Simulation summary

[PBE+U] orthorhombic Cu3MnRb4F12 (space group Amm2): heat of formation = -2.52 eV/atom
[PET-MAD-S 1.6 (machine-learned potential)] B2 YZn (space group Pm-3m), +2% biaxial strain in the (111) plane, other dimensions held (remark: without LO-TO splitting): top zone-centre optical mode = 141 1/cm
[optB88-vdW] rhombohedral AlLiS2 (space group R3m) (remark: doubtful): hole conductivity effective mass (directional harmonic mean) = 0.894 m₀
[PBE] Ni2SiGe (space group Pmc21), -2.25% uniaxial strain along [010]: atomic volume = 12.9 Å3/atom
[MACE-MPA-0 (machine-learned potential)] orthorhombic Al8Ni7Co (space group Pmmm), +1% biaxial strain in the (001) plane: strain energy Es = 1.321 meV/atom, mean in-plane stress σ∥ (positive = tensile) = 1.785 GPa
[AM05] rhombohedral MgSiN2 (space group R3m) (remark: doubtful): hole conductivity effective mass (directional harmonic mean) = 0.853 m₀
[SCAN] Ru3PtRh2 (space group P3m1), -3% biaxial strain in the (0001) plane: DOS at the Fermi level = 1.088 states/eV per atom
[LDA] Ti2IrNiSi2 (space group Pmn21), +3% biaxial strain in the (100) plane: calculated band gap Eg = 0.00 eV
[PET-OMAD-S (machine-learned potential)] hexagonal Sn3Pt2 (space group P63/mmc): atomic volume = 21.3 Å3/atom; vs experimental value: volume = 21.08 Å³/atom (diffraction)
[PBE] tetragonal AuKF4 (space group I4/mcm): atomic volume = 18.6 Å3/atom; vs experimental value: volume = 17.01 Å³/atom (diffraction)
[HSE06@PBE] trigonal ordered Mg0.5Zn0.5Se (space group P3m1), +1.6% biaxial strain in the (0001) plane: calculated band gap Eg = 2.49 eV
[r2SCAN+D3(BJ)] tetradymite-type Sb2SeTe2 (space group R-3m), -0.8% biaxial strain in the (0001) plane: strain energy Es = 1.123 meV/atom, mean in-plane stress σ∥ (positive = tensile) = -0.701 GPa
[AM05] rhombohedral ordered Cd0.5Hg0.5S (space group R-3m): D(E) averaged from about 0.2 eV below to about 0.2 eV above EF = 0.285 states/eV per atom, mean carrier speed at the Fermi energy = 4.085 10⁵ m/s
[r2SCAN] cubic K2SeBr6 (space group Fm-3m) (remark: doubtful): hole conductivity effective mass (directional harmonic mean) = 1.077 m₀
[PBEsol] trigonal AlGaInAs3 (space group P3m1): shear modulus (VRH average) = 34.37 GPa, Young's modulus E in the Hill approximation = 87.53 GPa, elastic modulus C11 = 115.8 GPa, elastic modulus C12 = 41.80 GPa, elastic modulus C13 = 34.35 GPa, elastic modulus C33 = 127.3 GPa
[PBEsol] CuIn4 (space group C2/m), at 1.5 GPa: D(E) averaged from about 0.2 eV below to about 0.2 eV above EF = 0.431 states/eV per atom
[LDA] tetragonal ZrWO4 (space group P4/mmm): D(E) averaged from about 0.4 eV below to about 0.4 eV above EF = 0.546 states/eV per atom
[GW (G₀W₀@PBE)] KBe2BO3F2 (space group R32), at 5 GPa: calculated band gap Eg = 10.44 eV; vs experimental value: KBe2BO3F2 (R32) at ambient pressure: optical gap = 9.7 eV (7 K, lowest)
[PBE] tetragonal CoSi2 (space group I4/mmm): DOS at the Fermi level = 0.293 states/eV per atom, mean carrier speed at the Fermi energy = 6.796 10⁵ m/s, shear modulus (VRH average) = 74.11 GPa, Young's modulus E in the Hill approximation = 194.3 GPa, energy relative to the fluorite phase = 359.0 meV/atom, VRH Poisson's ratio = 0.311; vs experimental value: CoSi2 (Fm-3m): Young's modulus = 160 GPa
[HSE06@PBE] rhombohedral GaInO3 (space group R32), -1.5% biaxial strain in the (10-10) plane: calculated minimum direct band gap = 3.137 eV; vs experimental value: unstrained GaInO3 (β-Ga2O3 type, C2/m): band gap = 3.3 eV (approximate)
[PBE] A15 GaV3, no spin: atomic volume = 13.8 Å3/atom
[PBEsol] cubic PtSi (space group P213): softest optical mode frequency at q = 0 (negative if unstable) = 53.95 1/cm
[WC] BaNiS2 (space group P4/nmm), -1% uniaxial strain along [001]: atomic volume = 20.7 Å3/atom; vs experimental value: unstrained BaNiS2 (P4/nmm): volume = 21.82 Å³/atom (diffraction)
[PBE] orthorhombic Ti2Hf2CN3 (space group Pmm2), +3% biaxial strain in the (010) plane: atomic volume = 11.4 Å3/atom